MgZnSe2 (P63mc), (10-10) surface, 3.6 Å film | PBE | EA 3.50 eV
scheelite-type calcium selenate, neutral V_Se defect, 24-atom cell | HSEsol | calculated electronic gap between occupied and empty levels 2.498 eV | net μ_spin per cell 2 μ_B | largest on-site spin moment 0.370 μ_B
orthorhombic InGaAlP3 (indium gallium aluminum phosphide) (Imm2), neutral V_P defect (next to 2 Al and 2 Ga), 30-atom cell, from the pure elements | PBEsol | energy of formation 3.81 eV
NbC (P63/mmc), (10-10) surface, 5.4 Å film | r²SCAN | E_vac − EF 3.82 eV [expt.: NbC (Fm-3m): work function = 4.02 eV (298 K)]
monoclinic WMoTe4 (tungsten molybdenum telluride) (Cm) | PBEsol | direction-averaged hole mass mh (harmonic mean) 1.299 m_0
trigonal SSeZr (P3m1) | MACE-MPA-0+D3(BJ) (machine-learned potential) | average volume per atom 23.4 Å³/atom
GeSiO4 (I-4), Ga substituting for Ge, 1 in 5 | BLYP+D3(BJ) | calculated largest gap near EF 4.616 eV | calculated electronic gap between occupied and empty levels 0.000 eV
rhombohedral bismuth(0001) surface (R-3m), 15.5 Å film | PBEsol+D3(BJ) | E_vac − EF 4.08 eV [expt.: Bi (A7, R-3m): work function = 4.28 eV (thermionic)]
orthorhombic TiNbSi4 (titanium niobium silicide) (Amm2), (010) surface plane, 5.3 Å film | PBE (remark: doubtful: it includes the strain energy of another functional's geometry) | surface energy σ 1.96 J m-2
monoclinic Sb4Se3Te3 (C2/m) | PET-OMAD-S (machine-learned potential) | E_form -0.18 eV per atom
orthorhombic Au3Ag3Sn2 intermetallic (Amm2), In_Au defect (site 2 of 2), 1 in 12 | AM05 (remark: doubtful: it includes the strain energy of another functional's geometry) | substitution energy E_sub 0.28 eV
cubic Na3SbS4 (sodium thioantimonate) (I-43m), (001) surface plane, 10.7 Å film | r²SCAN | ionization potential 6.53 eV
hexagonal Hf3Sb (hafnium antimonide) (P63/mmc), (0001) surface plane, 7.7 Å film | PBEsol (remark: doubtful: it includes the strain energy of another functional's geometry) | surface energy σ 1.40 J m-2
rhombohedral TaNbC2 (tantalum niobium carbide) (R-3m), neutral H_i defect, 28-atom cell, from the pure elements | PW91 (remark: doubtful: it includes the strain energy of another functional's geometry) | energy of formation 1.86 eV
monoclinic B4N3P (Cm) | MACE-MPA-0 (machine-learned potential) | average volume per atom 7.5 Å³/atom
monoclinic Ge3Si7VW4 (Cm), neutral v_Si defect (site 3 of 7), 30-atom cell, from the pure elements | PET-OMat-S (machine-learned potential) | energy of formation 2.17 eV
Cr3Te4 (C2/m), (001) surface, 6.1 Å film | PET-OMat-S (machine-learned potential) | surface energy σ 0.61 J m-2
monoclinic MgSiO3 (magnesium metasilicate) (C2/m), (100) surface plane, 15.5 Å film | PBEsol | average nearest-neighbor distance ⟨dNN⟩ 1.775 Å | extent of the slab's atomic coordinates along the surface normal 14.42 Å | minimum interatomic distance 1.624 Å
BiSbSeTe2 (R3m), sheet, 3 layers | PBE0@PBE | calculated direct band gap 0.952 eV
PdNi5 intermetallic, (100) surface slab, about 8 Å thick ({110} on the underlying cubic axes), with Pt for the outermost Ni | PBEsol | E_vac − EF 5.50 eV
In3Ga5Se8 (Cm) | PBE0@PBE | calculated direct band gap 1.764 eV
rhombohedral As4In8P3Sb (R3m) | PET-OMAD-S (machine-learned potential) | average volume per atom 27.9 Å³/atom
trigonal CGe2Si2Sn (P3m1), As_Ge defect (3-fold site), under -2% of biaxial strain in the (0001) plane (on the ordered crystal's own axes), 1 in 8 | PBEsol | cell parameter a 3.716 Å | lattice parameter c 9.423 Å | ⟨dNN⟩ (dopant site, 3-fold coordination) 2.368 Å | relative change in volume per atom 0.194 %
cubic K3SbS4 (potassium thioantimonate) (I-43m), (001) surface plane, 19.2 Å film | PW91 | calculated direct band gap 2.142 eV
Ge5Si (Cm), neutral Si vacancy, 30-atom cell, Ge-rich | PET-OMat-S (machine-learned potential) | energy of formation 2.40 eV
ZrGeTe (P4/nmm), (100) surface, 5.8 Å film | PBEsol (remark: doubtful: it includes the strain energy of another functional's geometry) | surface energy σ 1.42 J m-2
orthorhombic Sb2Te3 (antimony(III) telluride) (Pnma), 2D sheet, 1 layer | LDA | ionization potential 4.87 eV
trigonal TaMoN2 (tantalum molybdenum nitride) (P-3m1), neutral Ta_Mo defect (site 1 of 2), 32-atom cell | r²SCAN | DOS within ~0.4 eV of EF 0.398 states/eV per atom
L11 PtAg (R-3m), (11-20) surface, 8.3 Å film | PBEsol | surface energy σ 1.88 J m-2
orthorhombic Hg2ZnTe3 (mercury zinc telluride) (Imm2) | r²SCAN (remark: doubtful: the gap is so narrow that the bands may be crossed or inverted) | calculated direct band gap 0.128 eV
CuFeSe2 (P3m1) | MACE-MPA-0 (machine-learned potential) | average volume per atom 21.4 Å³/atom [expt.: CuFeSe2 (P-42c): volume = 21.12 Å³/atom (diffraction)]
hexagonal LaYCl6 (lanthanum yttrium chloride) (P-6), neutral Li_i defect, 24-atom cell, from the pure elements | LDA (remark: doubtful: it includes the strain energy of another functional's geometry) | energy of formation -0.20 eV